As measured, MnPd3 (long-period Cu3Au-type superlattice, I4/mmm) has an ordered moment of 4.1 μB (powder, for Mn, neutron diffraction). According to optB88-vdW, MnPd3 (Pm-3m) has an average DOS within approximately ±0.2 eV of the Fermi level of 0.909 states/eV per atom, a Fermi-surface average of vF of 3.516 10⁵ m/s, a spin polarization near the Fermi level of -16.01 % and a max. atomic spin moment ms of 4.076 μB.

At the GGA-PBEsol level, an atomically thin sheet of Sn3PbO4 shows a lowest optical-branch frequency at the BZ center (negative for an imaginary mode) of 53.15 cm^-1.

As measured, Ba2YTaO6 (Fm-3m) at ambient pressure has a band gap of 4.6 eV (powder, diffuse reflectance). At the HSE06 level, cubic double perovskite barium yttrium tantalate (under an applied pressure of 2.5 GPa) shows a computed Eg of 5.02 eV.

At the PET-OMat-S (machine-learned potential) level, TiMoN2 (P-3m1) shows a Hill-averaged shear modulus GH of 181.4 GPa, a VRH-averaged elastic modulus E of 453.9 GPa, a largest normal-mode wavenumber at the simulation cell's Brillouin-zone center of 604.3 cm^-1, a relative energy vs. P63/mmc ordering of 10.29 meV/atom, a Poisson's ratio (Voigt–Reuss–Hill average) of 0.251 and an aggregate compressional wave velocity VP of 8.720 km s⁻¹.

According to LAK, an atomically thin sheet of SnGePCl (ε_biax = +2.25% in plane) has an elastic strain energy of 4.268 meV/atom and an average in-plane stress (tensile positive) of 1.174 N/m.

According to LDA, an atomically thin sheet of HfSeTe (remark: doubtful) has an ionisation energy of 5.65 eV.

When unstrained BeO (wurtzite, P63mc) is measured, the band gap is 10.59 eV. At the GGA-PBEsol level, wurtzite beryllium oxide (P63mc) (uniaxially strained by +2% along [11-20]) shows a computed direct band gap of 7.309 eV.

According to AM05, WZ indium arsenide has a lowest optical-branch frequency at the BZ center (negative for an imaginary mode) of 40.68 cm^-1.

At the GFN1-xTB (tight binding) level, SnSi4C5 (P3m1) (+0.5% (11-20) biaxial strain) shows a volume per atom of 11.7 Å^3/atom.

At the GGA-PBE level, TaFeGe (P-62m) (spins ferromagnetic) shows a net magnetization of 0.00 Bohr magnetons per atom.

At the r2SCAN+rVV10 level, Fe2Si3 (P-4c2) (constrained to the Ru2Si3 lattice) shows a computed Eg of 0.29 eV.

At the GGA-PBEsol level, Cs2Pb2Br5I (Cmmm) (+1.6% (010) biaxial strain) shows an elastic strain energy of 3.171 meV/atom and a mean in-plane normal stress in the tension-positive convention of 0.760 GPa.